## Mn2N [P63/mmc, no. 194], 4 GPa
LDA results
density of states within about 0.2 eV of the Fermi energy: 0.817 states/eV per atom

## Au2CrO2 [P-3m1], +1% biaxial strain in the (0001) plane
LDA results
remark: doubtful
density of states within about 0.2 eV of the Fermi energy: 0.477 states/eV per atom

## SrCaAuGa [R3m]
r2SCAN+rVV10 results
density of states within about 0.2 eV of the Fermi energy: 0.680 states/eV per atom
mean Fermi velocity ⟨v_F⟩: 4.464 10⁵ m/s

## AlBP2 [R3m, no. 160], 6 GPa
r2SCAN-L results
calculated lowest direct band-gap energy E_dir: 1.848 eV

## tetragonal SrHfO3, +4.5% equibiaxial strain in (100)
PET-OMat-S (machine-learned potential) results
ΔE vs. the undeformed cell: 51.47 meV/atom
half-trace of the in-plane stress tensor (compression negative): 12.23 GPa

## TaNbSi3C5 [P3m1, no. 156], 1.5 GPa
PBEsol results
ρ(300 K): 141.6 μΩ·cm

## Al3W2Mo [P2/m, no. 10]
r2SCAN+SOC results
atomic volume: 15.4 A^3/atom

## B2 RuAl [Pm-3m, no. 221], -0.5% equibiaxial strain in (110)
LDA results
density of states within about 0.2 eV of the Fermi energy: 0.751 states/eV per atom
mean Fermi velocity ⟨v_F⟩: 5.840 10⁵ m/s
Drude plasma energy ħω_p averaged over directions: 8.031 eV
ρ × λ (directional average): 5.456 10⁻¹⁶ Ω m²
ΔE vs. the undeformed cell: 0.954 meV/atom
half-trace of the in-plane stress tensor (compression negative): -2.290 GPa

## BaZnO2 [P3121, no. 152]
PBEsol results
atomic volume: 16.5 A^3/atom
experiment: volume = 16.84 Å³/atom (diffraction)

## BaAuZn2Si [I4mm, no. 107]
HSEsol results
calculated energy band gap: 0.00 eV

## CaZn3S2Se2 [R3m, no. 160]
MS0 results
calculated energy band gap: 1.66 eV

## InAl3AsP3 [Amm2]
mBJ results
calculated lowest direct band-gap energy E_dir: 1.770 eV

## Mg2AgAlSe4 [I-42m, no. 121], +0.8% equibiaxial strain in (001)
HISS results
calculated energy band gap: 3.30 eV

## HfZn2Ge [P4/mmm]
LDA (VWN) results
density of states within about 0.2 eV of the Fermi energy: 0.369 states/eV per atom
mean Fermi velocity ⟨v_F⟩: 7.106 10⁵ m/s

## Cu3NbSe3Te [R3m, no. 160]
PBEsol results
total (electronic + ionic) dielectric constant: 8.9

## TiVIr2O8 [Immm, no. 71]
r²SCAN results
lowest optical-branch frequency at the BZ center (negative for an imaginary mode): 71.05 cm⁻¹

## IrNiCu [I4mm, no. 107], 7.5 GPa
PET-OMat-S (machine-learned potential) results
lowest optical-branch frequency at the BZ center (negative for an imaginary mode): 145.6 cm⁻¹

## ordered Mg0.6Zn0.4Te [I-4m2, no. 119], [001] axis strained by +2.25%, remaining dimensions unchanged
r²SCAN results
remark: without LO-TO splitting
maximum zone-center phonon frequency (no LO-TO splitting): 293 cm⁻¹

## MgTiIrIn [F-43m, no. 216]
PET-OMat-S (machine-learned potential) results
enthalpy of formation: -0.39 eV atom⁻¹

## NaBaSb [P4/nmm]
r²SCAN results
enthalpy of formation: -1.05 eV atom⁻¹

## Ca2ZnCdSi2 [C2/m]
vdW-DF-C09 results
calculated energy band gap: 0.00 eV

## NaPN2 [I-42d, no. 122], in the CuPN2 lattice
GAM results
remark: without LO-TO splitting
maximum zone-center phonon frequency (no LO-TO splitting): 1186 cm⁻¹

## Sc2SbAsO6 [R3m]
HSE06+BSE results
binding energy E_b of the lowest-energy direct exciton: 0.557 eV
optical gap (lowest bright exciton): 4.831 eV
RI at 589 nm (incl. excitons): 2.168

## Ca2PdO4 [Cmmm, no. 65]
PBEsol results
atomic volume: 14.1 A^3/atom

## HfAgZn4 [P4/mmm, no. 123]
r²SCAN results
c-axis resistivity–mean free path product: 21.96 10⁻¹⁶ Ω m²

## Ba2AsCl [R-3m, no. 166]
rSCAN results
remark: doubtful
hole effective mass (harmonic mean over directions): 1.489 m_e

## KHSe [I4mm, no. 107]
HSEsol results
calculated lowest direct band-gap energy E_dir: 3.281 eV

## InGaS2Se [Cm, no. 8]
HLE17 results
effective mass of electrons: 0.29 m_e

## Co3PdSi4 [R3, no. 146]
r²SCAN results
atomic volume: 11.4 A^3/atom

## ordered Hf0.8Zr0.2S1.2Se0.8 [P3m1, no. 156]
HSEsol results
calculated energy band gap: 1.20 eV

## SrPbAlTaO6 [F-43m, no. 216]
LDA results
effective mass of electrons: 0.42 m_e

## ZrSiC2 [Pmn21], on the lattice of TiSiC2
HSE06 results
calculated lowest direct band-gap energy E_dir: 1.144 eV